Computed values

Q: What does r2SCAN give for trigonal SrMn2As2 (P-3m1, trigonal) (at the lattice parameters of SrMn2P2) (remark: doubtful: it relaxed to a cell whose proportions differ from the given one's by over 8%)?
A: The density of states within about 0.2 eV of the Fermi energy is 0.360 states/eV per atom, the spin polarization near EF is -35.57 % and the largest on-site spin moment is 4.356 Bohr magnetons.
When unstrained SrMn2As2 (trigonal CaAl2Si2-type, P-3m1) is measured, the ordered moment is 3.6 μB (for Mn, neutron diffraction).

Q: What does PBEsol+SOC give for PtAg2Cu3 (P-6m2)?
A: The density of states within about 0.2 eV of the Fermi energy is 0.346 states/eV per atom.

Task: estimate the vdW-DF2 result for cubic HfCu3S4 (P-43m, cubic) (at the lattice parameters of HfAg3S4).
Answer: density of states within about 0.2 eV of the Fermi energy 1.091 states/eV per atom

Task: estimate the r2SCAN+D3(BJ) result for monoclinic AgBrCl (P21/m, monoclinic) (+2% axial strain along [010] at fixed cross-section).
Answer: density of states within about 0.2 eV of the Fermi energy 0.755 states/eV per atom, E(ε) − E(0) 2.092 meV/atom and uniaxial stress σ (positive in tension) 1.219 GPa

Task: estimate the HSE06 result for orthorhombic Fe5Ga (Cmmm, orthorhombic).
Answer: density of states within about 0.2 eV of the Fermi energy 0.284 states/eV per atom, spin polarization near EF -25.81 % and largest on-site spin moment 3.077 Bohr magnetons

Task: estimate the HSE06 result for Ti3VSi4 (Pmmm).
Answer: density of states within about 0.2 eV of the Fermi energy 0.417 states/eV per atom

Task: estimate the r2SCAN+SOC result for L12 ZnPt3 (at the lattice parameters of CoPt3) (remark: doubtful).
Answer: density of states within about 0.2 eV of the Fermi energy 0.858 states/eV per atom

Q: What does PBEsol give for TaW3B4 (Pmm2)?
A: The density of states within about 0.2 eV of the Fermi energy is 0.346 states/eV per atom.

Task: estimate the PBEsol result for hexagonal Ti6CoSe2 (P-62m, hexagonal).
Answer: density of states within about 0.2 eV of the Fermi energy 0.705 states/eV per atom, Hill-averaged shear modulus GH 82.36 GPa, Hill-averaged Young's modulus 208.9 GPa, elastic constant C11 258.2 GPa, elastic constant C12 103.6 GPa and elastic constant C13 96.81 GPa

Q: What does PBEsol give for BaCa2LaAu (P4/mmm)?
A: The density of states within about 0.2 eV of the Fermi energy is 1.096 states/eV per atom, the Hill-averaged shear modulus GH is 14.03 GPa, the Hill-averaged Young's modulus is 36.11 GPa, the elastic constant C11 is 51.64 GPa, the elastic constant C12 is 11.51 GPa and the elastic constant C13 is 15.48 GPa.

Q: What does WC give for tetragonal PbVO2H (P4/mmm, tetragonal) (at the lattice parameters of BaVO2H)?
A: The density of states within about 0.2 eV of the Fermi energy is 0.481 states/eV per atom, the spin polarization near EF is 70.85 % and the largest on-site spin moment is 1.450 Bohr magnetons.

Q: What does r2SCAN give for monoclinic AgCuC2 (C2/m, monoclinic) (at the lattice parameters of AgCuO2)?
A: The density of states within about 0.2 eV of the Fermi energy is 0.195 states/eV per atom, the mean Fermi velocity ⟨vF⟩ is 3.695 10⁵ m/s, the direction-averaged Drude plasma frequency is 3.108 eV and the orientationally averaged ρλ figure of merit is 27.28 10⁻¹⁶ Ω m².